First-principles data

Compound & Symmetry & System & Method & Remark & Result & measured \\
\hline
TlNb$_{3}$Te$_{3}$ & P6$_{3}$/m & - & r²SCAN+rVV10 & - & formation energy per atom -0.37 eV per atom & - \\
NaLi$_{2}$Cl$_{3}$ & Cmc2$_{1}$ & - & r2SCAN & - & static dielectric constant κ 4.4 & - \\
Mg$_{2}$ScNbO$_{6}$ & R3 & - & r²SCAN+rVV10 & - & atomic volume 10.9 Å³ per atom & - \\
SrBiI & I4/mmm & - & r²SCAN+rVV10 & - & formation energy per atom -1.37 eV per atom & - \\
SrLuRuH5 & Imm2 & - & r2SCAN & - & magnetic moment per atom 0.00 Bohr magnetons per atom & - \\
PaRuSn & Pnma & - & r2SCAN & - & formation energy per atom -0.54 eV per atom & - \\
BaBi$_{7}$Te$_{2}$ & R$\bar{3}$m & - & r²SCAN+rVV10 & - & magnetic moment per atom 0.00 Bohr magnetons per atom & - \\
ZrH$_{3}$ & Fm$\bar{3}$m & - & r2SCAN & - & formation energy per atom -0.28 eV per atom & - \\
SmSbO$_{4}$ & P2$_{1}$/c & - & HSE06 & 4f levels left out & computed band gap 4.24 eV & - \\
K$_{2}$Zr(BO$_{3}$)$_{2}$ & R$\bar{3}$m & - & HSE06 & - & magnetic moment per atom 0.00 Bohr magnetons per atom & - \\
NiCrF$_{6}$ & R$\bar{3}$ & - & r²SCAN+U & - & magnetic moment per atom 0.00 Bohr magnetons per atom & - \\
La$_{2}$TeI$_{2}$ & R$\bar{3}$m & - & vdW-DF3-opt2 & - & volumetric mass density 5.79 g/cc; energy above the lowest-energy combination of other phases 3 meV per atom; electronic DOS g(E$_{F}$) 0.55 per eV per atom & - \\
RbLuS$_{2}$ & R$\bar{3}$m & - & r²SCAN+rVV10 & - & atomic volume 25.7 Å³ per atom & volume = 26.25 Å³/atom (293 K, diffraction) \\
Cs$_{9}$Mo$_{6}$Re$_{5}$O$_{40}$ & P1 & spin polarisation off & r2SCAN & - & computed lowest direct bandgap 3.87 eV & - \\
Y3InN & Pm-3m & - & r2SCAN & - & electrical resistivity due to phonon scattering at 300 K in the direction of highest conductivity, calculated with r²SCAN 25.14 μΩ-cm; maximum-to-minimum directional resistivity ratio from the r²SCAN functional 1; Ziman resistivity ρ$_{e}$-ph at T = 77 K (r²SCAN) 3.23 μΩ-cm; phonon-limited (1/ρ)(dρ/dT) at T = 300 K from r2SCAN 0.39 % per K; Drude scattering time τ at 300 K 19.7 fs; ħω_p (r²SCAN) 3.14 eV & - \\
RbMoO$_{3}$F & Cm & wavelength: 1064 & at 1064 nm, r²SCAN carried to HSE06's gap by Miller's rule & - & highest phase-matchable effective SHG coefficient at 1064 nm 9.36 pm/V; phase-matched figure of merit d_eff²/n³ at 1064 nm 12.806 pm²/V²; powder d$_{eff}$ (λ = 1064 nm) 10.16 pm/V; largest nonlinear optical coefficient d at 1064 nm with all waves polarised in the same direction 16.47 pm/V & - \\
SrMn$_{2}$Sb$_{2}$ & P$\bar{3}$m1 & - & r²SCAN, averaged at 300 K & - & mean hole effective mass m$_{h}$* 0.43 m_0 & - \\
InAlN$_{2}$ & I$\bar{4}$2d & - & HSE06 & - & atomic volume 12.6 Å³ per atom & - \\
h-ZrRuP & P$\bar{6}$2m & - & r2SCAN & - & planar-surface α$_{s}$ 47 %; plasmonic figure of merit −ε′/ε″ at 450 nm 0.00; reflectance (450 nm) 51 %; reflectance contrast between polarisations at 450 nm 13 points & - \\
SrAs & P-62m & - & r²SCAN+rVV10 & - & computed lowest direct bandgap 1.11 eV & - \\
Na$_{2}$BaTi$_{2}$N$_{4}$ & I4$_{1}$/acd & - & r²SCAN with independent particles and HSE06's gap, at long wavelengths & - & zero-frequency birefringence at the independent-particle level 0.087; static refractive index in the independent-particle approximation 2.36 & - \\
KNaMg$_{2}$H$_{3}$F$_{3}$ & R32 & - & r2SCAN & - & formation energy per atom -1.91 eV per atom & - \\
Ra$_{2}$SrF$_{6}$ & P$\bar{6}$2m & - & HSE06 & - & formation energy per atom -3.91 eV per atom & - \\
AgSCN & P6$_{3}$mc & - & r2SCAN & - & static dielectric constant κ 6.2 & - \\